Computed values

Cr2TaNbO8 (space group Imm2) by r2SCAN meta-GGA => maximum local spin moment 2.825 μB
FeCuCo2Mn2Ni2 (space group P4mm) by DFT (PBEsol) => maximum local spin moment 3.060 μB
MnBi2Te4, nanosheet by DFT (PBEsol) => maximum local spin moment 4.048 μB
Ca2AsCl (space group P3m1), Cu substituting for Ca (6-fold site), under +1.5% of biaxial strain in the (0001) plane (on the ordered crystal's own axes), 1 in 18 by DFT (PBE) => maximum local spin moment 0.158 μB
Mn2V2O7 (space group C2/m), (110) facet, 10.0 Å thick film by DFT (PBEsol) => maximum local spin moment 3.807 μB
Sr2TiMnO6 (space group P4/mmm) by DFT (PBEsol) (remark: not the ground state) => maximum local spin moment 2.317 μB
alpha-CdSO4 (space group Pmn21), neutral sulfur on the cadmium site (SCd), 24-site supercell by DFT (PBEsol) (remark: doubtful) => maximum local spin moment 0.480 μB
W3MoSe8 (space group P-6m2), neutral missing tungsten atom (VW) (site 2 of 2), 36-site supercell by r2SCAN+D3(BJ) => maximum local spin moment 0.000 μB
W3MoSe4Te4 (space group P3m1), neutral tungsten on the tellurium site (WTe) (site 2 of 4), 36-site supercell by optB88-vdW => maximum local spin moment 0.001 μB
GeCrTe3, nanosheet by DFT (PBE) => maximum local spin moment 3.284 μB
CdCl2-type CoCl2 (space group R-3m) by PBEsol0 => maximum local spin moment 2.681 μB [experimental value: ordered moment = 3.1 μB (rhombohedral, for Co, neutron diffraction)]
MgGeO3 (space group Cm), gallium on the germanium site (GaGe) (6-fold site), 25% Ga-doped by BLYP+D3(BJ) (remark: doubtful) => maximum local spin moment 0.450 μB
O3-type NaCrS2 (space group R-3m) by HSEsol => maximum local spin moment 2.890 μB [experimental value: ordered moment = 2.48 μB (for Cr, powder neutron diffraction)]
ZrO2 (space group Pbcn), neutral zirconium self-interstitial (Zr_i), 24-site supercell by DFT (PBE) (remark: doubtful) => maximum local spin moment 0.343 μB
NbPO5 (space group P4/nmm), neutral O vacancy (next to 1 Nb), 28-atom cell by DFT (PBEsol) (remark: doubtful) => maximum local spin moment 0.522 μB
MgFeF4 (space group Cmmm), (100) facet, 13.4 Å thick film by DFT (PBEsol) => maximum local spin moment 3.686 μB
Fe2NiO3, (001)-oriented film, thickness of about 13 Å, with substitution of the outermost Fe by Cr by DFT (PBE) => maximum local spin moment 3.461 μB
CdMnTe2 (space group R3m) by vdW-DF2 (remark: not the ground state) => maximum local spin moment 4.660 μB
GaAl5P6 (space group P3m1), neutral missing aluminum atom (VAl) (site 3 of 5), 36-site supercell by r2SCAN meta-GGA => maximum local spin moment 0.307 μB
wurtzstannite Cu2MnGeS4 by HSEsol => maximum local spin moment 4.435 μB [experimental value: ordered moment = 4.3 μB (for Mn, neutron diffraction)]
TiVO4 (space group Cm) by DFT-LDA => maximum local spin moment 0.686 μB
Fe2S3O12 (space group R-3) by DFT (PBEsol) => maximum local spin moment 4.048 μB [experimental value: Fe2S3O12 (monoclinic, P21/c): ordered moment = 4.52 μB (for Fe, neutron diffraction)]
YCo2Au2As2 (space group Pm) by r2SCAN meta-GGA (remark: doubtful) => maximum local spin moment 1.435 μB
cubic elpasolite Rb2KCrF6 by DFT (PBE) => maximum local spin moment 2.388 μB
MnP2O6 (space group P-31m) by PBEsol+U => maximum local spin moment 4.692 μB
Cs2CuF6 (space group Fm-3m) by DFT (PBEsol) => maximum local spin moment 0.464 μB
MnVO4 (space group Cmmm) by HSE06 hybrid DFT => maximum local spin moment 2.656 μB
Sr2TlAsI2 (space group P-6m2), neutral missing arsenic atom (VAs), +0.75% biaxial strain in the (0001) plane of the ordered structure, 24-atom supercell by DFT (PBE) => maximum local spin moment 0.013 μB
TaNbO5 (space group Pm), ruthenium on the tantalum site (RuTa), biaxially strained by +2.4% in the ordered crystal's own (001) plane, 1 out of 4 by r2SCAN meta-GGA => maximum local spin moment 1.455 μB
SnTiS4 (space group P-3m1), vanadium on the titanium site, sublattice concentration 1/4 by r2SCAN+D3(BJ) => maximum local spin moment 1.173 μB
Hf5Co4Ni (space group P4/mmm) by RPBE (remark: doubtful) => maximum local spin moment 0.851 μB
beta-Si3N4 (space group P63/m), vanadium on the silicon site, sublattice concentration 1/12 by DFT (PBEsol) (remark: doubtful) => maximum local spin moment 0.912 μB